| formula | symmetry | system | theory | remark | result | experiment |
|---|---|---|---|---|---|---|
| Nb5Ir7 | Pmm2 | - | r²SCAN | - | cell parameter a 2.826 Å; cell length b 13.71 Å; unit-cell edge length c 4.833 Å; D_calc 16.05 g/cc; average nearest-neighbor distance 2.747 Å; minimum first-shell distance around Ir 2.716 Å | - |
| MoNbTe4 | - | two-dimensional structure | optB88-vdW | - | E_vac − E_F 5.09 eV | - |
| Au2Ba | Cmmm | - | WC | - | electronic density of states near the Fermi level (within about 0.4 eV) 0.386 states/eV per atom | - |
| MoTaTi4Zr2Ge4 | I4mm | - | AM05 | doubtful: it includes the strain energy of another functional's geometry | enthalpy of formation -0.59 eV per atom | - |
| Al2PdCaGe | I4mm | - | r²SCAN | - | D_calc 4.782 g/cc; average nearest-neighbor distance 2.632 Å; cell parameter a 4.071 Å; avg. NN distance at the Al site (8 neighbors) 2.727 Å | - |
| HfTi2GeO8 | Cmmm | on the lattice of HfSn2GeO8 | DD-PBE0 | - | computed band gap 3.06 eV | - |
| ordered Sn0.5Ge0.5Pb2 | Cm | - | OFR2 | - | electronic density of states near the Fermi level (within about 0.2 eV) 0.226 states/eV per atom | - |
| CdMg3Se4 | I-42m | - | MACE-MPA-0 (machine-learned potential) | - | volume per atom 27.8 Å^3/atom | - |
| HfBe2 | P6/mmm | uniaxially strained by +2.25% along [11-20] | r²SCAN | - | mean strain normal to the load axis -0.382 % | - |
| Pb2Te2Se | Cmcm | - | SevenNet-l3i5 (machine-learned potential) | without LO-TO splitting | highest-frequency Γ mode without LO–TO splitting 124 cm-1 | - |
| CuTiSc | P4/nmm | - | r²SCAN | - | electronic density of states near the Fermi level (within about 0.2 eV) 1.267 states/eV per atom | - |
| 4H-GaSe | - | - | PBE0 | - | computed band gap 2.51 eV | GaSe (P63mc): band gap 3.5 eV (film, 1 layer, 77 K, scanning tunnelling spectroscopy) |
| Pd5Ti2Zr | P4/mmm | - | HSE06 | - | computed band gap 0.00 eV | - |
| Ga2CuTe4 | P-42m | - | HSE06 | - | electronic density of states near the Fermi level (within about 0.2 eV) 0.378 states/eV per atom | - |
| Zr5BSn3 | P63/mcm | -1% uniaxial strain along [1-100] | r²SCAN | - | electronic density of states near the Fermi level (within about 0.4 eV) 0.546 states/eV per atom; elastic strain energy 1.349 meV/atom; longitudinal stress in uniaxial tension (+) or compression (−) -2.098 GPa | - |
| ZrCaSeO6 | P312 | under biaxial strain of +1.6% in the (11-20) plane, other dimensions fixed | HSE06 | - | computed band gap 3.83 eV | - |